Computed values

When MgHg2Se3 (P63mc) is calculated with r2SCAN, the mass per unit volume is 6.437 g/cc, the mean nearest-neighbour (NN) spacing is 2.631 Å, the lattice parameter a is 4.325 Å, the lattice constant c is 21.10 Å and the avg. NN distance at the Hg site (4 neighbors) is 2.670 Å.
We ran MACE-MPA-0 (machine-learned potential) on LiO6Pb2Sc (R3) (ε_[11-20] = -0.8%, uniaxial) and found that its E_strain is 0.348 meV atom⁻¹ and its uniaxial tensile stress (negative in compression) is -1.056 GPa.
We ran HSE06 on YMoPb (P4/nmm) and found that its E_f is -0.03 eV per atom.
When LiGaS2 (P-4m2) is calculated with PBEsol, the B_0 is 51 GPa.
We ran SCAN0 on Cu2HgIn2Se5 (Cm) and found that its theoretical min. direct gap is 1.118 eV.
When Ca2HSb (P4/nmm) is calculated with PBEsol, the E_f is -0.94 eV per atom.
When Sc6TaO12 (R-3) is calculated with r2SCAN, the V/N is 11.4 Å³ per atom.
We ran rMGGAC on AlBiFeLaO6 (R3) (remark: not the ground state) and found that its orientationally averaged effective hole mass (harmonic average) is 2.140 mₑ and its maximum spin magnetic moment on a single atom is 4.189 μB.
We ran BLYP on Ta8Hg (I4/mmm) and found that its theoretical E_gap is 0.00 eV.
We ran PET-MAD-S 1.6 (machine-learned potential) on ε-Au3In (ε_[001] = -1%, uniaxial) (remark: without LO-TO splitting) and found that its top zone-centre optical mode is 139 cm^-1.
We ran rev-vdW-DF2 on Al2MgTe4 (R-3m) and found that its B_0 is 28 GPa.
When AuAsO2 (P21/m) (-1.6% biaxial strain in the (001) plane) is calculated with HSE06, the theoretical min. direct gap is 2.737 eV.
We ran PBEsol on AlGa2N3 (Cmc21) and found that its min. optical phonon freq. at Γ (imag. as negative) is 151.3 cm^-1, its lattice thermal conductivity (κ_xx + κ_yy + κ_zz)/3 at room temperature is 112.8 W m-1 K-1 and its Tr(κ_L)/3 at room temperature with zero isotopic mass variance is 119.9 W m-1 K-1.
When AsCuSeSn (R3m) (lattice parameters set to CuGeAsSe values) is calculated with PBEsol, the DOS within ~0.2 eV of E_F is 0.082 states/eV per atom.
When ceria (cerium(IV) oxide) (Fm-3m) (shear strain of +1.5% between the [001] and [110] directions) is calculated with r2SCAN (remark: without LO-TO splitting), the top zone-centre optical mode is 436 cm^-1. As measured, unstrained CeO2 (cubic fluorite, Fm-3m) has a highest zone-centre phonon of 464 cm⁻¹ (ceramic, 300 K, Raman scattering).
We ran LDA on ordered AlP0.5Sb0.5 (R3m) (P = 3 GPa) (remark: doubtful: the result may owe much to the strain of another method's geometry) and found that its theoretical min. direct gap is 0.410 eV.